- Zr2TiN3 in Immm, no. 71, dilute Cl impurity: r²SCAN solution energy of Cl on the N site 0.90 eV, enthalpy of solution of Cl substituting for N at the solubility limit 3.43 eV, change in supercell volume on replacing one nitrogen atom with chlorine 11.6 Å^3
- Ba7Sr8VO4(O2)14 in P1: r²SCAN0 E_f -2.05 eV/atom
- MgHfO3 in R-3, no. 148: r²SCAN+rVV10 mass per unit volume 7.33 g/cm³, energy relative to the most stable decomposition products 65 meV atom⁻¹, cohesive energy per atom 6.87 eV/atom
- AgIn2SbTe2 in I-4m2, temperature: 300, bands: hse06, doping: 20: Boltzmann transport with scattering in proportion to the density of states (r²SCAN's bands fitted to HSE06's, with spin-orbit coupling) p-type Seebeck coefficient S (10²⁰ cm⁻³, 300 K, DOS-proportional scattering) 50 uV/K
- Hf4CuSi4 in C2/m, (20-1) surface: r²SCAN specific surface energy 2.01 J/m2
- CdZnSi2P4 in I-4, no. 82, Fe(Si): the study of a defect (r²SCAN, against HSE06's band edges) E_form (mid-gap Fermi level, growth conditions favoring the defect) 1.54 eV
- La5N4 in I4/m, no. 87: r²SCAN magnetic moment 0.00 μB/atom
- Ca2MnF6 in P42/mnm, no. 136: r²SCAN+U (remark: the magnetic order is undecided) magnetic moment 0.56 μB/atom
- B2 YCd: r²SCAN average formation energy E_f for a vacancy set 1.50 eV
- Sm2InTe in Cmcm, no. 63: r²SCAN+rVV10 atomic volume 29.8 Å³ per atom
- YNiSi in Pnma, no. 62: r²SCAN E_f -0.83 eV/atom
- CuPt3(SO4)4 in P-1, no. 2: r²SCAN computed bandgap energy 0.59 eV
- inverse perovskite Ba3GeO in Pnma, no. 62: HSE computed direct band gap 0.58 eV; vs experiment: optical gap 0.58 eV (at an unstated temperature, by diffuse reflectance, on a polycrystal)
- Mg2Pt5Ge in Cmmm, no. 65: r²SCAN magnetic moment 0.00 μB/atom
- Nb3SbTe3 in P63/m, no. 176: r²SCAN magnetic moment 0.00 μB/atom
- Dy5Tl4 in P63/mcm, no. 193: r²SCAN (remark: 4f moments left out) magnetic moment 0.00 μB/atom